{"formula": "YbF3", "sg": "Pnma", "measured": "volume 11.68 Å³/atom (diffraction)", "xc": "r²SCAN", "atomic volume [A^3/atom]": 12}
{"formula": "orthorhombic Ca2 Ir1 Pd1 Zn1", "sg": "Imm2, No. 44", "xc": "r²SCAN", "atomic volume [A^3/atom]": 21}
{"formula": "monoclinic Ba3 Mo2 O8", "sg": "C2, No. 5", "xc": "r2SCAN+U", "atomic volume [A^3/atom]": 17}
{"formula": "CsGdZnTe3", "sg": "Cmcm", "measured": "volume 35.98 Å³/atom (153 K, diffraction)", "xc": "r2SCAN+rVV10", "atomic volume [A^3/atom]": 36}
{"formula": "hexagonal Ba1 Ga1 O7 Sc1 Zn3", "sg": "P6₃mc, No. 186", "xc": "r²SCAN", "atomic volume [A^3/atom]": 13}
{"formula": "black dioptase (CuSiO3)", "sg": "R-3", "measured": "volume 15.50 Å³/atom (diffraction)", "xc": "r²SCAN", "atomic volume [A^3/atom]": 16}
{"formula": "Fe(BF4)F", "sg": "C2/c", "xc": "r2SCAN+U", "atomic volume [A^3/atom]": 13}
{"formula": "trigonal Ba3 Hf1 O9 Ti2", "sg": "P-3m1, No. 164", "xc": "r²SCAN", "atomic volume [A^3/atom]": 13}
{"formula": "K2LiBO3", "sg": "C2", "measured": "volume 13.66 Å³/atom (diffraction)", "xc": "r²SCAN", "atomic volume [A^3/atom]": 13}
{"formula": "orthorhombic Cu2 S1 Se2 Sn1", "sg": "Cmc2₁, No. 36", "xc": "r²SCAN", "atomic volume [A^3/atom]": 22}
{"formula": "tetragonal Ba2 Cu1 O6 U1", "sg": "I4/m, No. 87", "xc": "r²SCAN", "atomic volume [A^3/atom]": 15}
{"formula": "orthorhombic Sc2 Se2 Te1", "sg": "Immm, No. 71", "xc": "r2SCAN+rVV10", "atomic volume [A^3/atom]": 27}